Simulation summary

We ran r²SCAN on a substitutional gallium impurity at the manganese site in MnS (manganese sulfide) [I-4m2] (sublattice concentration 1/16) and found that its cell length a is 3.930 Å, its unit-cell edge length c is 5.506 Å, its average distance from the dopant site to its 4 nearest neighbors is 2.383 Å and its volumetric strain based on volume per atom is -0.156 %.
We ran PBE on a substitutional boron impurity at the germanium site (site 1 of 2) in ZrSnGe2Si2N8 [Pm] (sublattice concentration 1/6) and found that its cell length a is 8.198 Å, its lattice parameter b is 3.111 Å, its unit-cell edge length c is 8.233 Å, its average distance from the dopant site to its 4 nearest neighbors is 1.637 Å and its volumetric strain based on volume per atom is -2.476 %.
We ran r²SCAN on a substitutional phosphorus impurity at the carbon site (site 1 of 2) in Ta2HfC3 [C2/m] (sublattice concentration 1/15) and found that its cell length a is 5.587 Å, its lattice parameter b is 9.675 Å, its unit-cell edge length c is 3.222 Å, its average distance from the dopant site to its 6 nearest neighbors is 2.424 Å and its volumetric strain based on volume per atom is 2.983 %.
Experimentally, RbZnF3 (Pm-3m) has a = 4.122 Å. We ran PBEsol on cubic perovskite RbZnF3 [Pm-3m] and found that its cell length a is 4.111 Å.
When a substitutional indium impurity at the tin site in herzenbergite (tin monosulfide) (dopant: In, 6.25%) is calculated with rev-vdW-DF2, the cell length a is 11.34 Å, the lattice parameter b is 3.996 Å, the unit-cell edge length c is 4.313 Å, the average distance from the dopant site to its 3 nearest neighbors is 2.697 Å and the volumetric strain based on volume per atom is -0.820 %.
When Zr3N4 (zirconium(IV) nitride) [I41/amd] is calculated with PBE, the cell length a is 6.477 Å and the unit-cell edge length c is 9.160 Å.
We ran PBE on a substitutional gallium impurity at the titanium site in orthorhombic perovskite barium titanate (dopant: Ga, 16.7%) and found that its cell length a is 3.971 Å, its lattice parameter b is 5.858 Å, its unit-cell edge length c is 5.859 Å, its average distance from the dopant site to its 4 nearest neighbors is 1.998 Å and its volumetric strain based on volume per atom is 0.801 %.
When AlGaNAs [P3m1] is calculated with PBEsol, the cell length a is 3.541 Å and the unit-cell edge length c is 11.99 Å.
We ran PBE on ordered Sc0.8In0.2N [Immm] and found that its cell length a is 3.230 Å, its lattice parameter b is 4.559 Å, its unit-cell edge length c is 16.09 Å, its theoretical density is 5.113 g/cm3, its average nearest-neighbor distance ⟨dNN⟩ is 2.245 Å and its smallest interatomic separation is 2.219 Å.
When ordered GaAs0.75Sb0.25 [R3m] is calculated with PBE, the cell length a is 4.152 Å and the unit-cell edge length c is 40.69 Å.
We ran PBEsol on Zn2GeO4 (zinc germanate) [I-42d] and found that its cell length a is 7.137 Å and its unit-cell edge length c is 6.636 Å.
When ordered InAl0.5Ga0.5O3 [R3] is calculated with PBEsol, the cell length a is 5.209 Å, the unit-cell edge length c is 13.59 Å, the theoretical density is 6.588 g/cm3, the average nearest-neighbor distance ⟨dNN⟩ is 1.958 Å and the average distance from In to its 6 nearest neighbors is 2.189 Å.
When a substitutional phosphorus impurity at the germanium site in wurtzite Si0.5Ge0.5 [P63mc] (sublattice concentration 1/24) is calculated with PBE, the cell length a is 3.948 Å, the unit-cell edge length c is 6.455 Å, the average distance from the dopant site to its 4 nearest neighbors is 2.365 Å and the volumetric strain based on volume per atom is -0.553 %.
We ran rev-vdW-DF2 on a substitutional tungsten impurity at the molybdenum site in NbMoTe4 [P-6m2] (sublattice concentration 1/4) and found that its cell length a is 3.605 Å, its average distance from the dopant site to its 6 nearest neighbors is 2.746 Å and its volumetric strain based on volume per atom is 0.137 %.
We ran PBEsol on Ga substituting for Mg in MgZnSnSe4 [I-4] (1 in 5) and found that its cell length a is 5.638 Å, its unit-cell edge length c is 11.39 Å, its average distance from the dopant site to its 4 nearest neighbors is 2.434 Å and its volumetric strain based on volume per atom is -2.244 %.
When ordered In0.25Ga0.75Sb [P-43m] is calculated with PBE, the cell length a is 6.326 Å.
We ran PBEsol on a substitutional boron impurity at the silicon site (site 2 of 5) in GeSi5 [Pmma] (sublattice concentration 1/40) and found that its cell length a is 3.848 Å, its lattice parameter b is 3.840 Å, its unit-cell edge length c is 16.38 Å, its average distance from the dopant site to its 4 nearest neighbors is 2.094 Å and its volumetric strain based on volume per atom is -1.851 %.
When SnSi5Ge6 [P3m1] is calculated with PBE, the cell length a is 4.033 Å and the unit-cell edge length c is 19.76 Å.
Experimentally, BaS (Fm-3m) has a = 6.37 Å (face-centered cubic) and a density of 4.25 g/cm³. We ran PBEsol on B1 barium sulfide and found that its cell length a is 6.331 Å, its theoretical density is 4.433 g/cm3, its average nearest-neighbor distance ⟨dNN⟩ is 3.166 Å and its average distance from S to its 6 nearest neighbors is 3.166 Å.
We ran PBE on a substitutional magnesium impurity at the bismuth site in RuBiO3 [R3c] (sublattice concentration 1/6) and found that its cell length a is 5.670 Å, its unit-cell edge length c is 13.22 Å, its average distance from the dopant site to its 6 nearest neighbors is 2.214 Å and its volumetric strain based on volume per atom is -0.694 %.
We ran PBE on a substitutional antimony impurity at the silicon site (next to 3 Ge and 1 Si) in ordered Ge0.25Si0.75 [R3m] (in-plane biaxial strain of +4.5%, (0001) orientation (pseudocubic {111}), 1-in-21 substitution) and found that its cell length a is 4.096 Å, its unit-cell edge length c is 18.94 Å, its average distance from the dopant site to its 4 nearest neighbors is 2.672 Å and its volumetric strain based on volume per atom is 0.299 %.
In the lab, ZrCl3 (P63/mcm) shows a = 6.383, c = 6.139 Å. When ZrCl3 [P63/mcm] is calculated with r²SCAN+D3(BJ), the cell length a is 6.343 Å and the unit-cell edge length c is 6.009 Å.
Experiment gives BaSb2O6 (P-31m) a = 5.3, c = 5.75 Å (PbSb2O6 type). We ran PBEsol on BaSb2O6 (barium antimonate) [P-31m] and found that its cell length a is 5.340 Å and its unit-cell edge length c is 5.790 Å.
When ZnSiH6 [Imma] is calculated with PBE, the cell length a is 6.360 Å, the lattice parameter b is 6.420 Å and the unit-cell edge length c is 9.340 Å.
We ran r²SCAN on Sb substituting for Nb in Zr2TaNbN4 [Pmm2] (1 in 4) and found that its cell length a is 3.093 Å, its lattice parameter b is 5.574 Å, its unit-cell edge length c is 5.352 Å, its average distance from the dopant site to its 6 nearest neighbors is 2.371 Å and its volumetric strain based on volume per atom is 2.056 %.
Measurements on CsW2O6 (Fd-3m) find a = 10.321 Å (single crystal, 250 K, synchrotron single-crystal X-ray diffraction). When CsW2O6 [Fd-3m] is calculated with LDA, the cell length a is 10.28 Å, the theoretical density is 7.297 g/cm3, the average nearest-neighbor distance ⟨dNN⟩ is 2.066 Å and the average distance from Cs to its 6 nearest neighbors is 3.234 Å.
We ran PBEsol on Ba2NbTiO6 [P4/mmm] and found that its cell length a is 5.705 Å and its unit-cell edge length c is 4.039 Å.
We ran PBE on AlCuPt2 [P4/mmm] and found that its cell length a is 3.998 Å and its unit-cell edge length c is 3.532 Å.
We ran PBE+D3(BJ) on a substitutional gallium impurity at the zinc site in ZnSiN2 (zinc silicon nitride) [R3m] (+0.8% biaxial strain in the (0001) plane (indexed on the ordered cell), 1 in 7) and found that its cell length a is 3.084 Å, its unit-cell edge length c is 15.44 Å, its average distance from the dopant site to its 4 nearest neighbors is 1.927 Å and its volumetric strain based on volume per atom is -0.368 %.
In experiments on Bi2MnCa (P4/nmm), a = 4.5, c = 11.08 Å (diffraction). We ran PBE on Bi2MnCa [P4/nmm] (remark: not the ground state) and found that its cell length a is 4.565 Å, its unit-cell edge length c is 10.56 Å, its theoretical density is 7.739 g/cm3, its average nearest-neighbor distance ⟨dNN⟩ is 3.067 Å and its smallest interatomic separation is 2.829 Å.
We ran r²SCAN on Al6P2AsSb3 [Pmm2] and found that its cell length a is 4.146 Å, its lattice parameter b is 4.146 Å and its unit-cell edge length c is 17.54 Å.
When a substitutional bismuth impurity at the tin site in ordered Si0.5Ge0.25Sn0.25 [P-4m2] (+2% (001) epitaxial strain, dopant fraction 1/8) is calculated with PBEsol, the cell length a is 4.156 Å, the unit-cell edge length c is 5.721 Å, the average distance from the dopant site to its 4 nearest neighbors is 2.687 Å and the volumetric strain based on volume per atom is 0.374 %.